At the HSE06 level, AsLa2Te [R-3m, no. 166] shows a mean atomic volume of 32 Å³ per atom.
At the PBEsol level, Ca2GaPt2 [C2/m, no. 12] shows a mean atomic volume of 21 Å³ per atom.
According to PBEsol, AsAuP [P3m1, no. 156] has a mean atomic volume of 17 Å³ per atom.
At the r2SCAN+rVV10 level, Mo4STe7 [P3m1, no. 156] shows a mean atomic volume of 25 Å³ per atom.
According to PET-MAD-S 1.6 (machine-learned potential), SrAg4P2 [R-3m] has a mean atomic volume of 20 Å³ per atom.
At the PBEsol level, MnP-type NiSi [Pnma, no. 62] shows a mean atomic volume of 12 Å³ per atom. When it is measured, the volume is 12.15 Å³/atom (diffraction).
At the LDA level, Pb2MgSnTe4 [R3m] (+1% biaxial strain in the (11-20) plane) shows a mean atomic volume of 31 Å³ per atom.
According to HSE12s, IrMgPtTi [F-43m, no. 216] has a mean atomic volume of 15 Å³ per atom.